DFT results

Formula & Symmetry & System & lab value & Method & Remark & Result \\
\hline
tetragonal Ir$_3$Ni & P4/mmm, No. 123 & - & - & DFT-r2SCAN & - & minimum optical phonon frequency ω$_{min}$ at the Γ point (imaginary modes negative) 105.7 cm⁻¹ \\
orthorhombic LiLa$_2$O$_3$H & Immm, No. 71 & +1.5% shear deformation between [100] and [010] & - & DFT-PBEsol & - & electron effective mass m* 0.62 m_0 \\
triclinic ICl$_3$ & P-1, No. 2 & at p = 1 GPa & ICl3 (P-1) at ambient pressure: volume = 30.47 Å³/atom (diffraction) & r²SCAN+D3(BJ) & - & V/N 27.8 A^3/atom \\
C10H10Fe & P21/c & at 4 GPa & - & rVV10 & doubtful & electron effective mass m* 2.64 m_0 \\